GGA-PBE run on WZ InAs finished: ρ = 5.317 g/cc, average nearest-neighbor distance ⟨dNN⟩ = 2.678 Å, cell length a = 4.367 Å, lattice constant c = 7.174 Å, average nearest-neighbor distance at the 4-coordinate As site = 2.680 Å; vs experiment: a = 4.274 Å (wurtzite); InAs (sphalerite, F-43m): density 5.66 g/cm³
GGA-PBE run on PtTiSi (space group F-43m), -0.8% biaxial strain in the (001) plane finished: ρ = 8.825 g/cc, average nearest-neighbor distance ⟨dNN⟩ = 2.549 Å, shortest center-to-vertex distance in the Pt coordination polyhedron = 2.549 Å, d_max from Pt to its first coordination shell = 2.549 Å, out-of-plane strain normal to (001) = 0.970 %
GGA-PBE run on PdTaGe (space group P-62m) finished: ρ = 12.37 g/cc, average nearest-neighbor distance ⟨dNN⟩ = 2.571 Å, cell length a = 6.581 Å, lattice constant c = 3.864 Å, average nearest-neighbor distance at the 11-coordinate Ta site = 2.897 Å
GGA-PBE run on ordered Al0.5Ga0.5P (space group R3m) finished: ρ = 3.156 g/cc, average nearest-neighbor distance ⟨dNN⟩ = 2.383 Å, cell length a = 3.894 Å, lattice constant c = 19.07 Å, average nearest-neighbor distance at the 4-coordinate P site = 2.384 Å
GGA-PBE run on Al4NP3 (space group R3m) finished: ρ = 2.456 g/cc, average nearest-neighbor distance ⟨dNN⟩ = 2.201 Å, cell length a = 3.709 Å, lattice constant c = 36.58 Å, average distance from the Al site to the atoms in its nearest-neighbour shell = 2.270 Å
PBE+D3(BJ) run on Te (space group Pm-3m), started as R-3m finished: ρ = 6.824 g/cc, average nearest-neighbor distance ⟨dNN⟩ = 3.143 Å, cell length a = 3.143 Å, smallest separation between any tellurium atom and another atom = 3.143 Å; vs experiment: Te (γ-Se type, P3121): density 6237 kg/m³
GGA-PBE run on NbGaSn2O6 (space group P4/mmm) finished: ρ = 6.450 g/cc, average nearest-neighbor distance ⟨dNN⟩ = 2.121 Å, cell length a = 3.995 Å, lattice constant c = 8.000 Å, average nearest-neighbor distance at the 12-coordinate Sn site = 2.837 Å
GGA-PBEsol run on ZnNi2Nb (space group P4/mmm) finished: ρ = 9.048 g/cc, average nearest-neighbor distance ⟨dNN⟩ = 2.528 Å, cell length a = 2.730 Å, lattice constant c = 6.786 Å, average nearest-neighbor distance at the 14-coordinate Zn site = 2.684 Å
LDA run on MoHfCO (space group P3m1) finished: ρ = 11.47 g/cc, average nearest-neighbor distance ⟨dNN⟩ = 2.196 Å, cell length a = 2.943 Å, lattice constant c = 5.838 Å, average nearest-neighbor distance at the 6-coordinate O site = 2.265 Å
GGA-PBEsol run on Al2In5Sb7 (space group R3m) finished: ρ = 5.306 g/cc, average nearest-neighbor distance ⟨dNN⟩ = 2.759 Å, cell length a = 4.540 Å, lattice constant c = 77.85 Å, average nearest-neighbor distance at the 4-coordinate Al site = 2.724 Å
GGA-PBEsol run on TaSbSe5 (space group I4mm) finished: ρ = 3.700 g/cc, average nearest-neighbor distance ⟨dNN⟩ = 2.487 Å, cell length a = 6.501 Å, lattice constant c = 14.81 Å, average nearest-neighbor distance at the 2-coordinate Se site = 2.625 Å
GGA-PBE run on L12 PtFe3 finished: ρ = 11.55 g/cc, average nearest-neighbor distance ⟨dNN⟩ = 2.641 Å, cell length a = 3.735 Å, average nearest-neighbor distance at the 12-coordinate Pt site = 2.641 Å; vs experiment: a = 3.73 Å (L1_2, ordered, below 850 C)
GGA-PBEsol run on NiCdIn8 (space group C222) finished: ρ = 7.608 g/cc, average nearest-neighbor distance ⟨dNN⟩ = 2.683 Å, cell length a = 6.669 Å, lattice parameter b = 11.09 Å, lattice constant c = 6.434 Å, average distance from the In site to the atoms in its nearest-neighbour shell = 2.657 Å
GGA-PBE run on ordered AgI0.5Br0.5 (space group P4/nmm) finished: ρ = 6.458 g/cc, average nearest-neighbor distance ⟨dNN⟩ = 2.878 Å, cell length a = 4.278 Å, lattice constant c = 11.87 Å, average nearest-neighbor distance at the 6-coordinate I site = 3.036 Å
PBE+D3(BJ) run on PtMoSe4 (space group P-6m2) finished: ρ = 8.363 g/cc, average nearest-neighbor distance ⟨dNN⟩ = 2.546 Å, cell length a = 3.357 Å, lattice constant c = 12.35 Å, average nearest-neighbor distance at the 6-coordinate Pt site = 2.546 Å
rVV10 run on SnMgO2 (space group P4mm) finished: ρ = 4.012 g/cc, average nearest-neighbor distance ⟨dNN⟩ = 2.071 Å, cell length a = 3.900 Å, lattice constant c = 4.762 Å, average nearest-neighbor distance at the 4-coordinate Mg site = 2.013 Å
GGA-PBEsol run on ordered Mg0.6Zn0.4S (space group I4/mmm) finished: ρ = 3.606 g/cc, average nearest-neighbor distance ⟨dNN⟩ = 2.542 Å, cell length a = 3.619 Å, lattice constant c = 25.59 Å, average nearest-neighbor distance at the 6-coordinate S site = 2.559 Å
GGA-PBEsol run on tetragonal MoO2 finished: ρ = 6.307 g/cc, average nearest-neighbor distance ⟨dNN⟩ = 1.992 Å, cell length a = 4.618 Å, lattice constant c = 3.159 Å, average nearest-neighbor distance at the 6-coordinate Mo site = 2.017 Å; vs experiment: a = 4.847, c = 2.814 Å (diffraction); MoO2 (rutile-type): density 6.47 g/cm³
GGA-PBEsol run on Pb2LaNaO6 (space group Amm2) finished: ρ = 7.402 g/cc, average nearest-neighbor distance ⟨dNN⟩ = 2.188 Å, cell length a = 8.546 Å, lattice parameter b = 5.884 Å, lattice constant c = 6.000 Å, average nearest-neighbor distance at the 6-coordinate Pb site = 2.150 Å
GGA-PBEsol run on SnCe2O6 (space group P-3m1) finished: ρ = 7.322 g/cc, cell length a = 3.750 Å
rVV10 run on Au8WSSe6 (space group P3m1) finished: ρ = 9.377 g/cc, average nearest-neighbor distance ⟨dNN⟩ = 2.560 Å, cell length a = 4.224 Å, lattice constant c = 25.96 Å, average distance from the Au site to the atoms in its nearest-neighbour shell = 2.698 Å
GGA-PBEsol run on PtCuAg (space group P3m1) finished: ρ = 14.12 g/cc, average nearest-neighbor distance ⟨dNN⟩ = 2.636 Å, cell length a = 2.740 Å, lattice constant c = 6.628 Å, average nearest-neighbor distance at the 12-coordinate Pt site = 2.742 Å
r²SCAN run on Cs2CdSeSO6 (space group R-3m), R-3m order with 100% unlike pairs finished: ρ = 4.827 g/cc, average nearest-neighbor distance ⟨dNN⟩ = 1.966 Å, cell length a = 5.762 Å, lattice constant c = 42.01 Å
GGA-PBE run on ordered PdSn0.75Si0.25 (space group R3) finished: ρ = 9.135 g/cc, average nearest-neighbor distance ⟨dNN⟩ = 2.571 Å, cell length a = 7.685 Å, lattice constant c = 8.636 Å, average nearest-neighbor distance at the 13-coordinate Sn site = 3.064 Å